Formula, Symmetry, Case, Theory, Result, expt.
titanium(III) oxyfluoride, No. 65, -, r2SCAN+rVV10, largest atomic moment 0.70 μB; magnetisation 0.00 T; lead of parallel spins over the best other order -44 meV per magnetic atom, -
Cl₅CrCs₃, No. 140, -, DFT-PBE, density 3.13 g/cm³; energy above competing phases 88 meV/atom; cohesive energy 3.14 eV/atom, -
potassium tetratungstate, No. 42, -, r2SCAN+U, formation energy -2.20 eV/atom, -
potassium hexachloropalladate(IV), No. 14, -, DFT-PBE, volume 27.9 Å³/atom, K2PdCl6 (Fm-3m): volume 24.86 Å³/atom (diffraction)
Zr2Al, I41/amd, -, DFT (r2SCAN), volume 20.4 Å³/atom, -
Ba₂BiO₄, No. 12, treated as non-magnetic, DFT (r2SCAN), volume 18.4 Å³/atom, -
F₆GeMn, No. 148, -, r2SCAN+rVV10, density 4.14 g/cm³; energy above competing phases -116 meV/atom; cohesive energy 4.42 eV/atom, -
K3FeTe2O9, R-3m, -, DFT (r2SCAN), calculated least direct gap 1.76 eV, -
NaLiO, C2/m, -, DFT (r2SCAN), formation energy -1.57 eV/atom, -
As₄NbSc₃, No. 123, -, "the learned potential PET-MAD, at its own relaxed structure and not DFT's", "volume in a learned potential, at its own relaxed structure 19.76 Å³ per atom; formation energy in a learned potential, at its own relaxed structures -1.282 eV per atom; energy above rivals in a learned potential, at its own relaxed structures 117 meV per atom", -
CsCl-type strontium oxide, -, -, DFT (r2SCAN), volume 14.9 Å³/atom, SrO (Fm-3m): volume 17.18 Å³/atom (diffraction)
HgNaO, No. 139, -, hybrid DFT (HSE06), calculated band gap 0.89 eV, -
FeO₁₀Sr₉, No. 47, -, r2SCAN+U, calculated band gap 1.44 eV, -
F₂SV₂, No. 160, -, DFT (r2SCAN), formation energy -2.18 eV/atom, -
CaGeNi, No. 62, treated as non-magnetic, DFT (r2SCAN), volume 17.8 Å³/atom, -
GaHfTaO6, P312, -, DD-r2SCANH with spin-orbit coupling, calculated band gap 5.36 eV, -